At the DFT-PBE level, CuZnBeBS4 (I-4, tetragonal) (nonmagnetic calculation) shows a bulk modulus of 94 GPa.
At the DFT-PBE level, sodium hydroxide (Pna21, orthorhombic) shows a volume of 11.8 Å³ per atom. Experiment gives NaOH (P21/m) a volume of 10.98 Å³/atom (diffraction).
According to DFT-PBE, Co3PdH (Pm-3m, cubic) has a volume of 10.0 Å³ per atom.
According to hybrid DFT (HSE06), K2Pt (Fm-3m) has a theoretical band gap of 2.27 eV.
At the r2SCAN+rVV10 level, Mn2NiP (P4/nmm) (no spin) shows a formation energy of 0.04 eV per atom.
According to r2SCAN+rVV10, Tl2Cu2SiTe4 (Ibam) has a bulk modulus of 30 GPa.
According to DFT (r2SCAN), Ca3CoNi7Cu (Cm, monoclinic) has a largest atomic moment of 1.78 μB, a magnetisation of 0.27 T, a size of the spin polarisation at Fermi level of 46 % and a lead of parallel spins over the best other order of 16 meV per magnetic atom.
At the r2SCAN+rVV10 level, Y3SbSe6 (P21/m) shows a density of 4.93 g/cm³, an energy above competing phases of 38 meV/atom and a cohesive energy of 4.88 eV/atom.
According to DFT (r2SCAN), TlAgHfSe3 (Cmcm, orthorhombic) has a volume of 25.1 Å³ per atom.
According to r2SCAN+rVV10, ThI2F2 (R-3m, rhombohedral) has a volume of 29.4 Å³ per atom.
At the hybrid DFT (HSE06) level, Rb2NaSbF6 (Fm-3m) shows a theoretical least direct gap of 5.51 eV.
At the r2SCAN+rVV10 level, Cs3Mg2ZnBi3 (Cmme, orthorhombic) shows a volume of 36.5 Å³ per atom.